Computed values

GGA-PBEsol predicts that Co4TaYB4 (space group P4/mmm, tetragonal) has a volume of 10.4 Å³/atom. r2SCAN+rVV10 gives InLuO3 (space group P6_3cm, hexagonal) a volume of 13.4 Å³/atom. r²SCAN gives NiFeSb (space group F-43m, cubic) a volume of 16.5 Å³/atom. HSE predicts that TiZr3Sr4O12 (space group P-1, triclinic) has a volume of 13.3 Å³/atom. r²SCAN predicts that RuTi5 (space group P4/mmm, tetragonal) has a volume of 16.4 Å³/atom. r²SCAN predicts that RbAu5 (space group P6/mmm) has a volume of 22.0 Å³/atom. As measured, RbAu5 (P6/mmm) has a volume of 21.30 Å³/atom (diffraction). r2SCAN+rVV10 predicts that InScTe2 (space group R-3m, rhombohedral) has a volume of 30.1 Å³/atom. r2SCANh gives zincblende Ge0.5Si0.5 (space group F-43m, cubic) a volume of 21.2 Å³/atom. r²SCAN gives LiNi4O5 (space group I4/m) a volume of 8.7 Å³/atom. r2SCAN+rVV10 predicts that GaSiP (space group Imm2, orthorhombic) has a volume of 20.1 Å³/atom. r²SCAN predicts that Al3RhCa2 (space group P6_3/mmc, hexagonal) has a volume of 19.7 Å³/atom. r²SCAN predicts that ReSc3O (space group R-3c, rhombohedral) has a volume of 16.1 Å³/atom.